Calculated properties

| Crystal | Space group | Case | Method | Volume [Å³/atom] | measured |
|---|---|---|---|---|---|
| PtNiGeSi | Pmn21 | - | DFT (PBEsol) | 14.1 | - |
| Si2CGe | R3m | - | DFT (PBEsol) | 16.0 | - |
| SrLiSn | P6₃/mmc | ε_biax = +0.5% in the (0001) plane | TPSS | 28.8 | - |
| MoN | P6₃mc | - | rVV10 | 12.2 | - |
| TiBiRu₂O₆ | R3 | ε_biax = +1% in the (11-20) plane | MACE-MPA-0 (machine-learned potential) | 11.9 | - |
| NbCu | R-3m | - | DFT (PBE) | 15.6 | - |
| HfTa3C4 | Pm-3m | at 5 GPa | r2SCAN meta-GGA | 11.2 | - |
| Cu₃PSe₄ | Pmn2₁ | - | PET-OMAD-S (machine-learned potential) | 19.9 | volume = 20.39 Å³/atom (diffraction) |